DFT results

ordered Hf$_{0.75}$Zr$_{0.25}$O$_{2}$ (I$\bar{4}$2m, No. 121), (100) biaxial strain, ε = +2.4% by DFT (PBE) → volume 11.8 Å^3/atom
yttrium scandium nitride YSc$_{4}$N$_{5}$ (C2/m, No. 12), (010) biaxial strain, ε = -4.5% by PET-OMAD-S (machine-learned potential) → volume 11.0 Å^3/atom
In5Sc3N8 (Cmm2) by DFT (PBEsol) → volume 15.0 Å^3/atom
potassium tantalum niobium oxide K$_{2}$TaNbO$_{6}$ (Fm$\bar{3}$m, No. 225) by r²SCAN+rVV10 → volume 12.6 Å^3/atom
vanadium rhodium germanide VRhGe (P2$_{1}$/m, No. 11) by DFT (PBE) → volume 14.7 Å^3/atom
rubidium potassium silver oxide Rb$_{3}$K$_{3}$Ag$_{2}$O$_{2}$ (P$\bar{4}$m2, No. 115) by MACE-MPA-0 (machine-learned potential) → volume 32.9 Å^3/atom
2H-WSe2 (P63/mmc) by DFT (LDA) → volume 19.5 Å^3/atom [measured: volume = 20.15 Å³/atom (diffraction)]
K$_{2}$Sr$_{2}$Si$_{2}$O$_{7}$ (P$\bar{3}$, No. 147) by DFT (PBE) → volume 17.8 Å^3/atom